Simulation summary

| compound | symmetry | system | theory | remark | result | measured |
|---|---|---|---|---|---|---|
| Na3VO3S | R3c | - | r2SCAN | - | heat of formation -2.1 eV atom⁻¹ | - |
| TiSnO4 | P-421m | - | r2SCAN | - | hole self-trapping energy 0.278 eV; STH level depth 1.28 eV | - |
| L12 GaPt<sub>3</sub> | - | (111) facet | r2SCAN | - | surface energy γ 1.6 J m-2 | - |
| monoclinic MoGaO<sub>3</sub> | P2<sub>1</sub>/m, monoclinic | - | r²SCAN+U+rVV10 | - | shear modulus of elasticity 51 GPa; Young's modulus (Y) 134 GPa | - |
| tetragonal TiHf<sub>2</sub>N<sub>3</sub> | I4/mmm, tetragonal | (001) facet | the study of adsorption in HSE06 (starting from r²SCAN's structures) | - | hybrid-DFT (HSE06) adsorption energy for *H -0.225 eV | - |
| tetragonal AlCo<sub>4</sub>Fe<sub>3</sub> | P4/mmm, tetragonal | (001) facet | r2SCAN | - | surface energy γ 2.8 J m-2 | - |
| rhombohedral CrFeO<sub>3</sub> | R-3, rhombohedral | - | r²SCAN+U | - | K<sub>0</sub> 222 GPa | - |
| Ta6Zn7 | R-3m | (11-20) surface | r2SCAN | - | surface energy γ 2.4 J m-2 | - |
| orthorhombic ordered Cd<sub>0.6</sub>Zn<sub>0.4</sub>Te<sub>0.2</sub>Se<sub>0.8</sub> | Imm2, orthorhombic | O<sub>i</sub> | r²SCAN+rVV10 | - | E<sub>bind</sub> (single O interstitial) 0.31 eV; V(host + one O atom) − V(host) 6.2 Å3; net cell magnetic moment change ΔM for one added O atom 0.00 μB | - |
| alpha-FeSO<sub>4</sub> | Cmcm, orthorhombic | - | r²SCAN+U | - | heat of formation -1.6 eV atom⁻¹ | formation enthalpy -932 kJ/mol, or -1.61 eV/atom (powder, 298.15 K, enthalpy of solution) |
| trigonal ordered Mg<sub>0.2</sub>Zn<sub>0.8</sub>Te | P3m1, trigonal | Ag<sub>Zn</sub> | r²SCAN+rVV10, against HSE06's band edges | with a trapped carrier that spread in a larger cell | energy of the defect's acceptor level (E<sub>VBM</sub> = 0) 0.71 eV; deepest defect level measured from the nearest band edge 0.71 eV | - |
| hexagonal Mn<sub>3</sub>NbHf<sub>2</sub> | P6<sub>3</sub>/mmc, hexagonal | - | r2SCAN | - | average volume per atom 17 Å³/atom | - |